LDA gives pyrite-type HInO2 (started as Pa-3) a computed smallest direct gap of 1.890 eV. Experimentally, HInO2 (Pmn21) has an optical gap of 3.7 eV (at an unstated temperature, by diffuse reflectance, on a powder).
PET-OMat-S (machine-learned potential) gives hexagonal Cr2W3N5 (#187) a volume of 9.7 Å³/atom.
PBE+U predicts that trigonal La3Fe5GeO14 (#143) has a volume of 13.5 Å³/atom.
PBE+D3(BJ) predicts that monoclinic MgH4ZnO4 (#10) (-1.2% biaxial strain in the (100) plane) (remark: doubtful) has a longest distance from H to its first shell of neighbours of 0.973 Å.
r²SCAN+D3(BJ) predicts that monoclinic ordered WS0.75Se1.25 (#8) (Cm order with 50% unlike pairs) has a volume of 19.6 Å³/atom.
GGA-PBEsol predicts that PtPd4CoSi3 (Pm) has a mean distance from the Co site to its 11 nearest neighbours of 2.681 Å.
GGA-PBEsol gives monoclinic AlTaN2O (#12) (+1.6% biaxial strain in the (001) plane) a volume of 12.1 Å³/atom.
GLLB-SC gives monoclinic CdAlGaS4 (#3) (-1% uniaxial strain along [100]) a computed smallest direct gap of 4.117 eV.
r²SCAN+D3(BJ)-ATM gives tetragonal NaLiI6O16 (#81) (remark: doubtful) a hole mass (harmonic mean over directions) of 3.077 m_e.
LDA gives orthorhombic CuCdPI (#25) (at 1 GPa) a density of states within about 0.2 eV of the Fermi level of 0.452 states/eV per atom and a mean Fermi velocity of 4.352 10⁵ m/s.
PW91 predicts that trigonal Hf6C5N (#164) has a density of states within about 0.4 eV of the Fermi level of 0.148 states/eV per atom.
GGA-PBE gives tetragonal ordered Zr0.5Ti0.5S2 (#115) (remark: doubtful: the gap is so narrow that the bands may be inverted) a hole mass (harmonic mean over directions) of 0.281 m_e.
GGA-PBE predicts that PbGa2O4 (Cc) (+1.5% biaxial strain in the (001) plane) has a longest distance from Pb to its first shell of neighbours of 2.440 Å and a strain normal to the (001) plane of -0.873 %.
GGA-PBE gives trigonal YScN2 (#164) (remark: doubtful: it includes the strain energy of another functional's geometry) a formation energy of -1.79 eV/atom.
PBE+D3(BJ) gives trigonal CuInI4 (#164) (-2.4% biaxial strain in the (0001) plane) an energy relative to the unstrained cell of 5.817 meV/atom and a mean in-plane stress, positive in tension of -1.298 GPa.
GGA-PBEsol predicts that a sheet of Ge2SSe (+0.5% uniaxial strain in its plane, at right angles to a shortest lattice vector) has an energy relative to the unstrained cell of 0.053 meV/atom and a uniaxial stress, positive in tension of 0.083 N/m.
HSE06@PBE gives a 2D sheet of AgP2BiSe6 (+3% biaxial strain in its plane) a computed band gap of 2.20 eV.
GGA-PBE predicts that tetragonal SbVO4 (#119) (remark: not the ground state) has a net magnetic moment of 0.31 μB/atom.
SevenNet-l3i5 (machine-learned potential) gives orthorhombic In4P2AsSb (#25) (remark: without LO-TO splitting) a highest zone-center phonon frequency of 318 cm-1.
GGA-PBEsol predicts that tetragonal Fe2Pt3Ni3 (#99) has a density of states within about 0.2 eV of the Fermi level of 0.917 states/eV per atom, a spin polarisation near the Fermi level of -57.38 % and a largest spin moment on one atom of 3.031 μB.
LDA gives rhombohedral HfNbC2 (#166) (on the lattice of HfWC2) a density of states within about 0.2 eV of the Fermi level of 0.304 states/eV per atom and a mean Fermi velocity of 6.490 10⁵ m/s.
AM05 gives hexagonal Ti3Mn3Sn2 (#187) a net magnetic moment of 0.51 μB/atom.
PET-OMat-S (machine-learned potential) gives Si7Ge3Sn4 (Imm2) (+1% uniaxial strain along [010]) an energy relative to the unstrained cell of 0.765 meV/atom and a uniaxial stress, positive in tension of 0.966 GPa.
LAK predicts that cubic PbCaHfSnO6 (#216) (remark: doubtful) has a mean electron effective mass of 0.40 m_e.